At the GGA-PBE level, Hg2 S3 Se1 Zn2 in Pmm2 (remark: doubtful: the gap is so narrow that the bands may be inverted) shows an electron band mass of 0.04 m_0.
At the GGA-PBE level, RuAl2 in I4/mmm (at 20 GPa) shows a lowest optical-branch frequency at the BZ center (negative for an imaginary mode) of 299.6 cm-1.
According to PBE+D3(BJ), As1 P2 in P2_1/m (at the lattice parameters of SbP2) has a calculated Eg of 0.00 eV.
According to GGA-PBEsol, C1 Ge2 Nb1 Zr2 in I-4m2 has a density ρ of 5.474 g/cm3, a mean nearest-neighbour distance of 2.322 angstrom, a lattice parameter a of 3.740 angstrom, a c-axis lattice parameter of 18.77 angstrom and an average distance from the Nb site to its 4 nearest neighbors of 2.498 angstrom.
According to WC, a two-dimensional (2D) nanosheet of Re1 Se4 W1 has a density of electronic states g(E) within roughly 0.2 eV on either side of the Fermi level of 0.300 states/eV per atom.
According to GGA-PBE, Ba2BiTaO6 in C2/m has a polycrystalline transverse sound velocity of 2.420 km s⁻¹ and a Debye temperature ΘD from the average sound velocity of 319.9 K.
According to DFT-LDA, Nb1 O4 Sb1 in Cmmm has a volume per atom of 13.0 A^3/atom. Experiment gives Nb1 O4 Sb1 (Pna21) a volume of 13.47 Å³/atom (diffraction).
According to AM05, La1 Nb1 O6 Pb2 in C2/m has a volume per atom of 15.5 A^3/atom.
At the GGA-PBEsol level, MnCoFe6 in Pmm2 (at 12 GPa) shows a lattice parameter a of 3.821 angstrom, a length of lattice vector b of 4.825 angstrom, a c-axis lattice parameter of 4.183 angstrom, a density ρ of 9.667 g/cm3, a mean nearest-neighbour distance of 2.361 angstrom and a shortest bond length from Mn to its first coordination sphere of 2.368 angstrom.
According to PET-OMat-S (machine-learned potential), RbCuF3 in Pm-3m has a volume per atom of 14.2 A^3/atom.
According to GGA-PBE, ordered In0.5Ga0.5As in Cm has a lattice parameter a of 13.97 angstrom, a length of lattice vector b of 4.215 angstrom, a c-axis lattice parameter of 7.328 angstrom, a density ρ of 5.223 g/cm3, a mean nearest-neighbour distance of 2.538 angstrom and a conventional unit-cell parameter β of 99.88 °.
At the GGA-PBE level, Sn2GeSi in Pmm2 (-1% uniaxial strain along [001]) shows an E_strained − E_unstrained of 0.564 meV/atom and a σ (uniaxial, tension positive) of -0.600 GPa.
At the r²SCAN level, Fe1 La2 O6 Sc1 in R-3 (P = 10 GPa) (remark: doubtful: the run may have ended in a false, metastable or unconverged electronic or spin state) shows a volume per atom of 11.5 A^3/atom.
At the GGA-PBEsol level, Co2 Rh2 Ru1 in I4/mmm shows a lattice parameter a of 2.635 angstrom, a c-axis lattice parameter of 17.76 angstrom, a density ρ of 11.44 g/cm3 and a mean nearest-neighbour distance of 2.526 angstrom.
At the PET-OMat-S (machine-learned potential) level, B1 La1 Rh3 in Pm-3m (P = 4 GPa) shows a G_Hill of 81.10 GPa, a VRH Young's modulus of 212.1 GPa, an elastic stiffness constant C11 of 318.9 GPa, an elastic stiffness constant C12 of 116.1 GPa, an elastic stiffness constant C44 of 69.80 GPa and a Poisson's ratio from the Hill-averaged bulk and shear moduli of 0.308.
According to PBE+U, Mn2Te3O8 in C2/c has a largest atomic spin magnetic moment of 4.620 μ_B.
According to GGA-PBE, zinc gallium telluride in Ama2 has a volume per atom of 31.6 A^3/atom.
According to r2SCAN+D3(BJ)-ATM, Al2 As3 Ga2 P1 in P-4m2 (biaxial ε∥ = -0.5%, (001) plane) has a ⟨ε∞⟩ of 9.315 and a mean long-wavelength refractive index of 3.052.
According to PBE+D3(BJ), Hf1 S1 Se1 in P3m1 has a hole effective mass (harmonic mean over directions) of 0.289 m_0, a G_Hill of 27.35 GPa, a VRH Young's modulus of 66.21 GPa, an elastic stiffness constant C11 of 131.8 GPa and an elastic stiffness constant C12 of 25.45 GPa.
At the GGA-PBEsol level, Al2 Ni1 in P-3m1 (+1.5% (0001) biaxial strain, out-of-plane dimension fixed) (remark: doubtful) shows a ⟨vF⟩ of 5.756 10⁵ m/s.
According to PET-OMat-S (machine-learned potential), SnGe in F-43m has a polycrystalline transverse sound velocity of 2.258 km s⁻¹ and a Debye temperature ΘD from the average sound velocity of 240.0 K.
At the PBE+D3(BJ) level, NaHF2 in R-3m (-2.4% uniaxial strain along [0001]) shows a calculated Eg of 6.82 eV.
At the GGA-PBEsol level, ordered Cd0.5Zn0.5O in R3m (biaxial ε∥ = +2%, (0001) plane) shows a lowest optical-branch frequency at the BZ center (negative for an imaginary mode) of 63.55 cm-1.
At the GGA-PBE level, CdZn2Te3 in C2221 (+1.5% biaxial strain in the (100) plane) shows a hole effective mass (harmonic mean over directions) of 0.159 m_0, an E_strained − E_unstrained of 2.063 meV/atom and a mean in-plane stress σ∥ (positive = tensile) of 0.742 GPa.